ErYAg6 (space group R-3m)
functional: GGA-PBE
density of states within about 0.2 eV of the Fermi energy: 2.438 states/eV per atom
electron spin polarization in an energy window around EF: -80.83 %
maximum site-projected spin moment: 2.441 μ_B

MgVPCl (space group P4/mmm), -1.5% (001) biaxial strain
functional: GGA-PBEsol
remark: doubtful
density of states within about 0.4 eV of the Fermi energy: 0.666 states/eV per atom

omega-phase Ti
functional: rev-vdW-DF2
density of states within about 0.2 eV of the Fermi energy: 1.002 states/eV per atom
Fermi velocity averaged over the Fermi surface: 2.292 10⁵ m/s
modulus of rigidity (Hill average): 59.36 GPa
VRH Young's modulus: 152.5 GPa
energy with respect to the hexagonal close-packed structure: -10.64 meV per atom
isotropic Poisson ratio (VRH): 0.285
experiment: shear modulus 60 GPa (polycrystal, resonant ultrasound), Young's modulus 152 GPa (polycrystal, resonant ultrasound); Ti (hcp, P63/mmc): Poisson's ratio 0.321

PtPdSi2 (space group Pmn21)
functional: GGA-PBEsol
density of states within about 0.2 eV of the Fermi energy: 0.241 states/eV per atom

Mo4GaSe8 (space group F-43m), +1.2% (110) biaxial strain
functional: GGA-PBEsol
density: 6.881 g/cm3
mean nearest-neighbor separation: 2.442 angstrom
shortest Mo–neighbor distance in the first coordination shell: 2.449 angstrom
longest Mo bond length in the first coordination shell: 2.938 angstrom
perpendicular strain ε⊥ along the (110) normal: -1.281 %

BaSrRu2O6 (space group Imm2), +2.4% (001) biaxial strain
functional: MACE-MPA-0 (machine-learned potential)
E_strain: 10.50 meV per atom
average in-plane stress (σxx + σyy)/2 (tensile > 0): 5.253 GPa

CuZnO2 (space group P-4m2)
functional: GGA-PBE
lowest zone-centre optic mode frequency (negative when imaginary): 106.1 cm^-1

KCrBi2O7 (space group C2)
functional: GGA-PBEsol
cell volume per atom: 17.5 A^3/atom

NiBr2 (space group P-3m1)
functional: LDA
compression modulus: 31 GPa
experiment: NiBr2 (R-3m): bulk modulus 26.8 GPa

W6Fe2Co4B (space group Fd-3m)
functional: GGA-PBE
cell volume per atom: 12.5 A^3/atom

MoSSe, two-dimensional crystal
functional: PBE+SOC
remark: doubtful
CBM depth below vacuum: 3.58 eV

ZnIn2S4 (space group Fd-3m)
functional: LDA
cell parameter a: 10.49 angstrom
density: 4.865 g/cm3
mean nearest-neighbor separation: 2.408 angstrom
shortest S–neighbor distance in the first coordination shell: 2.337 angstrom
longest S bond length in the first coordination shell: 2.587 angstrom
experiment: a = 10.622 Å, density 4.74 g/cm³ (spinel, prepared at 40 kbar and 670 K, quenched)

Zn2VP2O9 (space group I4cm)
functional: PBE+U
total magnetic moment per atom: 0.07 μB/atom

Ba2AgSb (space group Fm-3m), +3% biaxial strain parallel to (001), zero out-of-plane strain
functional: GGA-PBEsol
remark: doubtful
E_strain: 14.43 meV per atom

PdNi5Al6 (space group C2/m), -0.75% biaxial strain in the (010) plane
functional: SCAN
density of states within about 0.4 eV of the Fermi energy: 0.395 states/eV per atom

MnNi3Al2 (space group I4/mmm), I4/mmm order with 56% unlike pairs
functional: LAK
remark: doubtful: it includes the strain energy of another functional's geometry
energy relative to the P4/mmm ordering: -4.082 meV per atom

GaP, +2.4% biaxial strain parallel to (001), zero out-of-plane strain
functional: HSE06@PBE
calculated lowest direct bandgap: 1.918 eV
experiment: unstrained GaP (F-43m): smallest direct gap 2.76 eV (E0 transition)

FeTaO4 (space group F222), uniaxial strain ∥ [100]: -1.6%
functional: GGA-PBEsol
longest Fe bond length in the first coordination shell: 2.118 angstrom
average Poisson strain: 0.625 %

GaTe, sheet, +1.6% biaxial strain in its plane
functional: HSE
CBM depth below vacuum: 3.75 eV

2H-WSe2, +1.2% (0001) biaxial strain
functional: GFN1-xTB (tight binding)
E_strain: 3.356 meV per atom
average in-plane stress (σxx + σyy)/2 (tensile > 0): 2.338 GPa

Rh3Si2 (space group P-3m1), +2% biaxial strain in the (0001) plane, other dimensions held
functional: MACE-MPA-0 (machine-learned potential)
E_strain: 16.02 meV per atom
average in-plane stress (σxx + σyy)/2 (tensile > 0): 8.669 GPa

V3Co4NiSi4 (space group Pm), -0.8% (001) biaxial strain
functional: GGA-PBE
longest V bond length in the first coordination shell: 3.110 angstrom
perpendicular strain ε⊥ along the (001) normal: 0.733 %

NbRu2Mn (space group Fm-3m)
functional: LDA
density of states within about 0.2 eV of the Fermi energy: 0.790 states/eV per atom
Fermi velocity averaged over the Fermi surface: 3.348 10⁵ m/s
electron spin polarization in an energy window around EF: 62.60 %
maximum site-projected spin moment: 3.299 μ_B

In4GaPAs4 (space group R3m)
functional: GGA-PBEsol
cell parameter a: 4.217 angstrom
lattice parameter c: 51.70 angstrom
density: 5.377 g/cm3
mean nearest-neighbor separation: 2.548 angstrom
shortest P–neighbor distance in the first coordination shell: 2.362 angstrom
longest P bond length in the first coordination shell: 2.567 angstrom